At the HSE06+SOC level, electrons in α-B2O3 (P3121) shows a Seebeck coefficient at 900 K and a carrier concentration of 1e+18 cm⁻³ of -783 μV/K, a Seebeck coefficient at 900 K and a carrier concentration of 1e+19 cm⁻³ of -584 μV/K, a Seebeck coefficient at 900 K and a carrier concentration of 1e+20 cm⁻³ of -387 μV/K and a Seebeck coefficient at 900 K and a carrier concentration of 1e+21 cm⁻³ of -196 μV/K. When LiN3·H2O (P63/mcm) is measured, the volume is 9.86 Å³/atom (diffraction). At the r²SCAN level, LiN3·H2O (P6_3/mcm) shows a volume of 9.5 Å³ per atom.